DFT results

Crystal  Space group  Case  Method  Remark  Result  experiment
SrYAgSe3  Cmcm  -  SCAN+rVV10  doubtful: it includes the strain energy of another functional's geometry  heat of formation -1.72 eV per atom  -
Rh$_{8}$MoTa  Cmmm, No. 65  (001) in-plane biaxial strain of +2%  DFT (PBEsol)  -  D(E) averaged from about 0.2 eV below to about 0.2 eV above E$_{F}$ 1.143 states/eV per atom; E$_{strain}$ 12.54 meV atom⁻¹; average in-plane normal stress (+ tensile, − compressive) 6.865 GPa  -
LaPt12B6  R-3m  -  r2SCAN meta-GGA  -  atomic volume 14.7 Å3/atom  -
Ir$_{3}$AgNi  Cm, No. 8  -  MACE-MPA-0 (machine-learned potential)  -  lowest optical phonon frequency at Γ (imaginary shown as negative) 82.57 1/cm  -
C$_{11}$H$_{15}$CuCl$_{2}$N$_{2}$O$_{2}$  P1, No. 1  -  r²SCAN+D3(BJ)  -  heat of formation -0.26 eV per atom  -
GaMg$_{6}$Ba$_{2}$Si$_{2}$  Cm, No. 8  -  SevenNet-l3i5 (machine-learned potential)  -  atomic volume 27.1 Å3/atom  -
CoNiAgCu  Pmm2  -  HSE06 hybrid DFT  -  total magnetic moment per atom 0.76 μ_B/atom  -
Al$_{3}$Ga$_{3}$ScN$_{7}$  Cm, No. 8  -  DFT (PBEsol)  -  atomic volume 11.4 Å3/atom  -
cubic lead zirconate  -  -  HSE06 hybrid DFT  -  computed energy gap 3.41 eV  -
VAg$_{3}$Sc$_{3}$Te$_{8}$  R$\bar{3}$m, No. 166  pressure: 3 GPa  DFT (PBEsol)  -  D(E) averaged from about 0.4 eV below to about 0.4 eV above E$_{F}$ 0.402 states/eV per atom; spin polarization around the Fermi energy 47.08 %; max. atomic spin moment m$_{s}$ 1.788 Bohr magnetons  -
CrVZrN3  P3m1  -  r2SCAN meta-GGA  -  total magnetic moment per atom 0.49 μ_B/atom  -
NbCo2  I41/amd  -  SOGGA  -  computed energy gap 0.00 eV  NbCo2 (MgCu2 type, Fd-3m): band gap 0 eV (a metal, no gap)
CrAs$_{2}$Se$_{6}$  R3, No. 146  (0001) in-plane biaxial strain of +2.4%  HSEsol  -  computed energy gap 0.00 eV  -
MgCd4Se5  I-4  -  WC  doubtful: it includes the strain energy of another functional's geometry  heat of formation -0.70 eV per atom  -
TaMo$_{3}$C$_{2}$N$_{2}$  R$\bar{3}$m, No. 166  constrained to the Zr$_{3}$TaC$_{2}$N$_{2}$ lattice  BLYP  -  D(E) averaged from about 0.2 eV below to about 0.2 eV above E$_{F}$ 0.822 states/eV per atom  -
C$_{18}$H$_{10}$Cl$_{2}$N$_{2}$O$_{4}$  P2$_{1}$/c, No. 14  pressure: 3 GPa  rVV10  -  atomic volume 9.0 Å3/atom  C18H10Cl2N2O4 (P21/c) at ambient pressure: volume 10.73 Å³/atom (300 K, diffraction)
PbHSeBr  P63mc  -  HSE06 hybrid DFT  -  atomic volume 29.4 Å3/atom  -
dehydroxylated pyrophyllite (Al$_{2}$Si$_{4}$O$_{11}$)  -  -  HSE06+D3  -  atomic volume 13.1 Å3/atom  volume 13.06 Å³/atom (diffraction)
CoSnCl6  R-3  -  r2SCAN meta-GGA  -  atomic volume 22.8 Å3/atom  -
VFe5S8  Pm  at 20 GPa  r2SCAN meta-GGA  -  computed energy gap 0.00 eV  -
Al$_{4}$Pd$_{5}$Y  P4/mmm, No. 123  -  PET-OMat-S (machine-learned potential)  -  G$_{Hill}$ 43.12 GPa; Hill-averaged Young's modulus 116.3 GPa; c$_{11}$ 152.0 GPa; c$_{12}$ 113.0 GPa; c$_{13}$ 107.7 GPa; c$_{33}$ 192.1 GPa  -
HfTaNbN3  P3m1  -  MS2  -  atomic volume 10.9 Å3/atom  -
VTi$_{2}$Se$_{6}$  C2/m, No. 12  -  TASK  -  D(E) averaged from about 0.2 eV below to about 0.2 eV above E$_{F}$ 0.376 states/eV per atom; spin polarization around the Fermi energy 72.86 %; max. atomic spin moment m$_{s}$ 1.634 Bohr magnetons  -
Mo$_{8}$Al  I4/mmm, No. 139  -  PET-OMat-S (machine-learned potential)  -  atomic volume 15.6 Å3/atom  -
W$_{2}$Hf$_{2}$C$_{3}$  C2/m, No. 12  -  r2SCAN meta-GGA  -  D(E) averaged from about 0.2 eV below to about 0.2 eV above E$_{F}$ 0.382 states/eV per atom  -
HfS$_{3}$ (hafnium trisulfide)  P2$_{1}$/m, No. 11  -3% axial strain in the [100] direction  GLLB-SC  -  harmonic average of the effective mass of holes over crystal directions 0.781 m0  -
CSe$_{2}$ (carbon diselenide)  P4$_{2}$/mnm, No. 136  -  r²SCAN+rVV10  doubtful  average electron effective mass 1.10 m0  -
ScSeCl  Pmmn, No. 59  -  DFT-LDA  doubtful  harmonic average of the effective mass of holes over crystal directions 0.470 m0  -
LaHfPO6  P312  on the lattice of LaHfSbO6  DFT-LDA  -  harmonic average of the effective mass of holes over crystal directions 3.634 m0  -
CrTa$_{2}$Hf$_{3}$N$_{6}$  P3m1, No. 156  -  PBEsol+DMFT  -  maximum long-time d-shell magnetic moment in the paramagnetic phase 2.457 Bohr magnetons; highest instantaneous on-site magnetic moment of the d electrons 2.938 Bohr magnetons  -
CrCsSb$_{2}$S$_{7}$  C2, No. 5  spin-parallel state  HSE06 hybrid DFT  -  max. atomic spin moment m$_{s}$ 2.929 Bohr magnetons  -
Zr$_{3}$Sr$_{2}$O$_{8}$  C2/m, No. 12  -  DFT-LDA  -  harmonic average of the effective mass of holes over crystal directions 2.132 m0  -